* TiGeSi2O8 (space group Immm), neutral Ti-on-Si antisite, 36-atom cell: HSEsol computed largest E$_{g}$ near the Fermi energy 3.306 eV, computed energy gap between occupied and unoccupied states 3.306 eV
* ZnCd$_{2}$Se$_{3}$ (space group #156), Mg$_{Zn}$ (site 2 of 2), 1 in every 6 substituted: r2SCAN0 computed largest E$_{g}$ near the Fermi energy 2.770 eV, computed energy gap between occupied and unoccupied states 2.770 eV; vs expt.: undoped ZnCd2Se3 (alloy, P63mc): band gap = 1.99 eV (295 K, photoluminescence)
* ordered SnS$_{1.25}$Se$_{0.75}$ (space group #8): PBEsol computed largest E$_{g}$ near the Fermi energy 0.450 eV, computed energy gap between occupied and unoccupied states 0.450 eV; vs expt.: SnS1.25Se0.75 (alloy, P-3m1): optical gap = 1.71 eV (300 K, piezoreflectance)
* MgSiN$_{2}$ (magnesium silicon nitride) (space group #166): vdW-DF-cx computed largest E$_{g}$ near the Fermi energy 4.374 eV, computed energy gap between occupied and unoccupied states 4.374 eV; vs expt.: MgSiN2 (wurtzite-type superstructure, orthorhombic, Pna21): band gap = 5.6 eV (powder, X-ray absorption and emission spectroscopy)
* AlGaS$_{3}$ (space group #12): HSE06@PBE computed largest E$_{g}$ near the Fermi energy 2.317 eV, computed energy gap between occupied and unoccupied states 2.317 eV
* wurtzite copper monoiodide: PBEsol computed largest E$_{g}$ near the Fermi energy 1.219 eV, computed energy gap between occupied and unoccupied states 1.219 eV; vs expt.: CuI (F-43m): band gap = 3.0 eV (approximate)
* ordered WSe$_{1.5}$Te$_{0.5}$ (space group #156): HSE06@PBE computed largest E$_{g}$ near the Fermi energy 1.297 eV, computed energy gap between occupied and unoccupied states 1.297 eV
* ordered Ga$_{0.4}$Al$_{0.6}$P (space group #8), neutral V$_{P}$ (site 1 of 5), simulation box of 30 atoms: r2SCAN0 (remark: doubtful: the run may have ended in a false, metastable or unconverged electronic or spin state) computed largest E$_{g}$ near the Fermi energy 1.654 eV, computed energy gap between occupied and unoccupied states 0.000 eV, total spin moment per cell 0.000 μB, maximum site-projected spin moment 0.000 μB
* HgCd$_{2}$S$_{3}$ (space group #156): PBEsol0 computed largest E$_{g}$ near the Fermi energy 1.906 eV, computed energy gap between occupied and unoccupied states 1.906 eV
* Zn3SeTe2 (space group I-4m2), I substituting for Te, 1 in 10: PBE+D3(BJ) computed largest E$_{g}$ near the Fermi energy 1.081 eV, computed energy gap between occupied and unoccupied states 0.000 eV
* Bi$_{2}$O$_{2}$S (bismuth oxysulphide) (space group #139), neutral V$_{S}$, simulation box of 25 atoms: PBEsol computed largest E$_{g}$ near the Fermi energy 0.698 eV, computed energy gap between occupied and unoccupied states 0.000 eV
* Pb$_{2}$GeS$_{4}$ (space group #14): HSE06@PBE computed largest E$_{g}$ near the Fermi energy 2.630 eV, computed energy gap between occupied and unoccupied states 2.630 eV; vs expt.: band gap = 2.29 eV (α, monoclinic)
* Al6Se5S (space group Cm): PBE+D3(BJ) computed largest E$_{g}$ near the Fermi energy 1.176 eV, computed energy gap between occupied and unoccupied states 1.176 eV
* zinc-blende tin monocarbide (space group #216), neutral V$_{Sn}$, simulation box of 32 atoms: PBE0 (remark: doubtful) computed largest E$_{g}$ near the Fermi energy 1.062 eV
* HfSn$_{2}$GeN$_{4}$ (space group #8): BLYP computed largest E$_{g}$ near the Fermi energy 1.457 eV, computed energy gap between occupied and unoccupied states 1.457 eV
* Be$_{2}$KBO$_{3}$F$_{2}$ (space group #155), N$_{O}$, 1 in every 12 substituted: r2SCAN computed largest E$_{g}$ near the Fermi energy 3.951 eV, computed energy gap between occupied and unoccupied states 2.426 eV; vs expt.: undoped Be2KBO3F2 (R32): optical gap = 9.7 eV (7 K, lowest)